First-principles data

CuZnAu4Cd2Ba2 (#21)
functional: PET-MAD-S 1.6 (machine-learned potential)
mean atomic volume: 24.0 Å³ per atom

Zr-Rh-Ag compound ZrRhAg2 (#139)
functional: DFT-HSE06
mean atomic volume: 17.0 Å³ per atom

InAgGeTeS3 (#1)
functional: DFT-PBEsol
mean atomic volume: 26.1 Å³ per atom

TiN (P63/mmc)
functional: MS-B86bl
mean atomic volume: 11.3 Å³ per atom
lab value: TiN (Fm-3m): volume = 9.49 Å³/atom (diffraction)

Mo-Al compound MoAl (#129)
functional: PET-MAD-S 1.6 (machine-learned potential)
mean atomic volume: 15.2 Å³ per atom

Ba2Sb2O2Te3 (C2/m)
functional: DFT-r2SCAN
mean atomic volume: 30.1 Å³ per atom

titanium tungsten carbide (Ti2W2C3) (#44)
functional: DFT-r2SCAN
mean atomic volume: 11.3 Å³ per atom

iron ruthenium boride (FeRuB2) (#44)
functional: OFR2
mean atomic volume: 9.3 Å³ per atom

hafnium ruthenium boride (HfRu2B2) (#139)
functional: MACE-MPA-0 (machine-learned potential)
mean atomic volume: 12.0 Å³ per atom

lanthanum rhenium silicide (LaReSi2) (#63)
functional: DFT-r2SCAN
mean atomic volume: 19.6 Å³ per atom

gold fluoride (AuF2) (#64)
functional: vdW-DF2
mean atomic volume: 16.0 Å³ per atom

Al4PAs3 (Amm2), at 6 GPa
functional: GFN1-xTB (tight binding)
mean atomic volume: 20.0 Å³ per atom